| Compound | Symmetry | Method | Remark | Bulk over shear modulus | Longitudinal sound speed [km/s] | Transverse sound speed [km/s] | Mean sound speed [km/s] | Debye temperature [K] | Minimum lattice thermal conductivity [W/(m K)] | observed |
|---|---|---|---|---|---|---|---|---|---|---|
| CaLaPt₄In₂ | P6̄m2 | r2SCAN meta-GGA | metallic, and in good metals electrons carry most of the heat | 2.90 | 3.58 | 1.74 | 1.96 | 210 | 0.51 | - |
| Y₃Zn₄Si₂ | C2/m | r2SCAN meta-GGA | metallic, and in good metals electrons carry most of the heat | 1.53 | 5.34 | 3.16 | 3.50 | 386 | 0.89 | - |
| Y₂Pd₃Ag₂ | C2/m | r2SCAN meta-GGA | metallic, and in good metals electrons carry most of the heat | 2.79 | 4.11 | 2.02 | 2.27 | 254 | 0.64 | - |
| ScZr₃Rh₁₂ | P4/mmm | r2SCAN meta-GGA | metallic, and in good metals electrons carry most of the heat | 1.99 | 5.90 | 3.23 | 3.61 | 435 | 1.1 | - |
| CoMn2S4 | Fd-3m | r2SCAN meta-GGA | metallic, and in good metals electrons carry most of the heat | 2.24 | 5.42 | 2.87 | 3.20 | 368 | 0.93 | - |
| Bi₂Cu₂ScO₄S₂ | I4/mmm | r²SCAN+rVV10 | metallic, and in good metals electrons carry most of the heat | 1.82 | 4.57 | 2.57 | 2.86 | 345 | 0.89 | - |
| Sc3Fe7Cu2 | R-3m | r2SCAN meta-GGA | metallic, and in good metals electrons carry most of the heat | 2.19 | 5.45 | 2.90 | 3.24 | 398 | 1.1 | - |
| cubic ZnS | - | r2SCAN meta-GGA | - | 2.20 | 5.53 | 2.94 | 3.29 | 363 | 0.87 | longitudinal speed of sound = 5.398 km/s (295 K, Voigt-Reuss-Hill average of measured elastic constants), transverse speed of sound = 2.776 km/s (295 K, Voigt-Reuss-Hill average of measured elastic constants), Debye temperature = 315 K (cubic, 300 K) |